Within r²SCAN, HfO₈Ta₂Ti (space group Cmmm, No. 65) is found to have a net magnetization of 0.1 Bohr magnetons per atom.

Within r2SCAN+D4, AlGa₄InSb₆ (space group R3, No. 146) (remark: doubtful: the gap is so narrow that the bands may be inverted) is found to have a hole effective mass (harmonic mean over directions) of 0.084 m₀.

Within revTPSS, RhCuAl2 (space group P4mm) (remark: doubtful: it includes the strain energy of another functional's geometry) is found to have an E_f of -0.5 eV per atom.

KLaO₆Ti₂ (space group Pmm2, No. 25) was studied in r²SCAN (remark: doubtful: it includes the strain energy of another functional's geometry), where its E_f equals -3.4 eV per atom.

Experimentally, unstrained CaFe2As2 (I4/mmm) has a = 3.889, c = 11.701 Å (powder X-ray diffraction). collapsed tetragonal Ca122 ((110) in-plane biaxial strain of -0.8%) was studied in PBEsol, where its a-axis length equals 3.929 angstrom, its c lattice constant equals 10.11 angstrom, its D_calc equals 6.416 g cm⁻³, its ⟨d_NN⟩ equals 2.439 angstrom, its distance from arsenic to the closest atom in its first coordination shell equals 2.278 angstrom and its maximum first-shell As–neighbour separation r_max equals 2.278 angstrom.

When Au (Fm-3m) is measured, the volume is 16.88 Å³/atom (293 K, diffraction). body-centered cubic gold was studied in SCAN, where its average volume per atom equals 17 Å³ per atom.

BGaP₂ (space group R3m, No. 160) (uniaxial strain ∥ [0001]: +1%, transverse dimensions constant) was studied in PBEsol, where its ⟨d_NN⟩ equals 2.076 angstrom, its distance from boron to the closest atom in its first coordination shell equals 1.968 angstrom and its maximum first-shell B–neighbour separation r_max equals 2.116 angstrom.

Experimentally, GeSe (Pnma) has a volume of 22.57 Å³/atom (diffraction). Within PET-OMat-S (machine-learned potential), rhombohedral germanium selenide is found to have an average volume per atom of 24 Å³ per atom.